r2SCAN gives TlGeSe3 (#144) an atomic volume of 30.1 Å3/atom.

r2SCAN+rVV10 predicts that Ag2Cu2O2(SeO3) (#2) has an atomic volume of 13.2 Å3/atom.

r2SCAN+rVV10 predicts that the silver platinum selenide Ag4PtSe3 (#87) has an atomic volume of 19.9 Å3/atom.

r2SCAN+rVV10 gives PtOF2 (#14) an atomic volume of 11.4 Å3/atom.

r2SCAN+rVV10 predicts that Sc2Zr4O8Se2S (P-3m1) has an atomic volume of 14.1 Å3/atom.

r2SCAN predicts that Ta2PtSn3 intermetallic (#63) has an atomic volume of 21.3 Å3/atom.

r2SCAN predicts that the tungsten molybdenum nitride WMo2N (#20) has an atomic volume of 13.2 Å3/atom.

r2SCAN+rVV10 gives BAsO3Se (#2) an atomic volume of 14.9 Å3/atom.

r2SCAN+U gives the iron hafnium oxide Fe4Hf3O12 (#160) an atomic volume of 12.1 Å3/atom.

r2SCAN+rVV10 gives BiMnO2F (Cc) an atomic volume of 14.0 Å3/atom.

r2SCAN predicts that ZrSi2N4 (Cmce) has an atomic volume of 10.8 Å3/atom.

r2SCAN predicts that K2MoCrAs2 (P-6) has an atomic volume of 28.0 Å3/atom.

r2SCAN+U+rVV10 gives MnFe6In4AlO18 (#58) an atomic volume of 11.2 Å3/atom.

r2SCAN gives B2 TiCo (#221) (no spin) an atomic volume of 12.8 Å3/atom.

r2SCAN gives the platinum oxide PtO (#47) an atomic volume of 13.1 Å3/atom. Experiment gives PtO (P42/mmc) a volume of 12.34 Å³/atom (diffraction).

r2SCAN predicts that LiMgTi4V2N8 (C222) has an atomic volume of 9.2 Å3/atom.

r2SCAN gives the titanium nickel germanide Ti2NiGe2 (#115) an atomic volume of 15.5 Å3/atom.

r2SCAN predicts that wolframite-type InVO4 has an atomic volume of 11.0 Å3/atom. When InVO4 (Cmcm) is measured, the volume is 13.53 Å³/atom (diffraction).

r2SCAN+U predicts that Cu3FeRh4O9 (P-6m2) has an atomic volume of 11.6 Å3/atom.

r2SCAN predicts that BeScON (#29) has an atomic volume of 9.4 Å3/atom.

r2SCAN predicts that the iron silicide FeSi3 (#2) has an atomic volume of 14.0 Å3/atom.

r2SCAN+rVV10 gives Mg5CBi2 (#164) an atomic volume of 24.9 Å3/atom.

r2SCAN+rVV10 gives Ti3Cu3Sb4 (R-3m) an atomic volume of 19.0 Å3/atom.

r2SCAN gives the strontium lanthanum copper oxide SrLa2CuO5 (#12) an atomic volume of 15.3 Å3/atom.

r2SCAN+rVV10 predicts that the copper zinc sulfide Cu2Zn3S4 (#4) has an atomic volume of 17.8 Å3/atom.

r2SCAN+rVV10 gives the beryllium nickel hafnium sulfide BeNiHfS4 (#166) an atomic volume of 18.6 Å3/atom.

r2SCAN predicts that the barium hafnium niobium telluride Ba2HfNbTe6 (#1) has an atomic volume of 34.9 Å3/atom.

r2SCAN+U+rVV10 predicts that the lead titanium oxide PbTiO2 (#29) has an atomic volume of 15.8 Å3/atom.

r2SCAN+rVV10 predicts that Si2Se3 (C2/m) has an atomic volume of 26.3 Å3/atom.

r2SCAN+rVV10 predicts that MoGeSiP6 (#1) has an atomic volume of 17.1 Å3/atom.

r2SCAN predicts that ScGeNbO6 (#60) has an atomic volume of 10.8 Å3/atom.

r2SCAN+U gives the copper oxide Cu3O4 (#14) an atomic volume of 10.2 Å3/atom.